Calculated properties

## tetragonal Mo3Ru2Al in #123
vdW-DF-C09 results
density of states N(E) averaged over approximately EF ± 0.2 eV: 0.742 states/eV per atom

## hexagonal BN in #187, (0001) plane strained biaxially by +1.5%
LDA results
theoretical lowest direct band-gap energy E_dir: 4.196 eV
experimental value: BN (hexagonal (layered), P63/mmc): smallest direct gap = 6.42 eV (film, 300 K, photocurrent excitation spectroscopy)

## hexagonal ZnS
LDA results
electron effective mass m*: 0.17 mₑ
experimental value: electron mass = 0.28 m_e (experimental value quoted from Madelung's 1992 compilation)

## tetragonal Ga2AlP3 in #119
HSE06@PBE results
theoretical Eg: 2.3 eV

## NaCl-type RbH
LDA results
bulk modulus K: 18 GPa
experimental value: bulk modulus = 10 GPa (powder, high-pressure X-ray diffraction)

## Ti3Ru2Os in P-3m1
TPSS results
E_f: -0.8 eV atom⁻¹

## tetragonal ordered ZnTe0.5S0.5 in #115
r²SCAN results
remark: doubtful: it includes the strain energy of another functional's geometry
alloy formation enthalpy from the F-43m parent compounds ZnTe and ZnS: 67.98 meV atom⁻¹

## cubic Ga3BP4 in #215
PBEsol results
bulk modulus K: 99 GPa